formula, space group, system, lab value, method, remark, result
zirconium lead oxide ZrPb3O8, C222, -, -, HSE06, -, calculated VBM–CBM gap 2.07 eV
Sb1 Sc1 Se1, P4/nmm, "+4.5% uniaxial strain along [001], other dimensions held", -, HSE06, -, calculated VBM–CBM gap 0.00 eV
magnesium mercury zinc selenide MgHgZn3Se5, R3m, on the lattice of MgHgZn3S5, -, PBEsol, without LO-TO splitting, highest optical phonon frequency at Γ 384 1/cm
Al2 Cu1 P1 Se2, I-4m2, -, -, PBEsol, doubtful, average electron effective mass 0.23 m_0
Al1 As4 N1 Sb4, I-4, on the lattice of Sb4GaNAs4, -, MACE-MPA-0 (machine-learned potential), doubtful: it relaxed to a cell whose proportions differ from the given one's by over 8%, lowest ω_opt(Γ) (< 0 if imaginary) 20.05 1/cm
Al1 As2 Bi2 Ga3, P3m1, on the lattice of Ga3AlAs2Sb2, -, HSE06, -, calculated VBM–CBM gap 0.00 eV
Ba1 Hf1 O8 P2, P-3m1, +1.5% biaxial strain in the (0001) plane, -, PBEsol, -, E_strain 4.606 meV per atom; half-trace of the in-plane stress tensor (compression negative) 3.263 GPa
Au4 La1 Sc2 Si4 Y1, C2/m, -, -, vdW-DF2, -, electronic DOS in a window of about ±0.4 eV centered on the Fermi energy 0.518 states/eV per atom
tantalum germanide TaGe, P-6m2, -, -, PBEsol, -, lowest ω_opt(Γ) (< 0 if imaginary) 146.5 1/cm
Ca1 S4 Sb2, R-3m, -, -, PBEsol+D3, -, directionally averaged hole effective mass (harmonic mean) 0.235 m_0
copper aluminum telluride CuAlTe2, R-3m, -, CuAlTe2 (I-42d): band gap = 2.06 eV, PBEsol, -, calculated VBM–CBM gap 0.00 eV
intermetallic Mg3Hf2Zr4In3, P-1, -, -, vdW-DF3-opt1, -, electronic DOS in a window of about ±0.4 eV centered on the Fermi energy 0.840 states/eV per atom
K2PbI4, C2/m, -, -, r²SCAN, -, average volume per atom 44.3 Å3/atom
intermetallic V7Re, I4/mmm, -, -, PBEsol, -, B0 222 GPa
wurtzite InSb, P63mc, +3% shear strain between [0001] and [1-100], -, r²SCAN, "doubtful: differences from other cells or methods may come from unequal k-meshes, smearings or other settings", lowest ω_opt(Γ) (< 0 if imaginary) 31.06 1/cm
Mo2 S1 Se7 W2, Cm, -1.5% uniaxial strain along [001], -, PET-MAD-S 1.6+D3(BJ) (machine-learned potential), -, average volume per atom 20.2 Å3/atom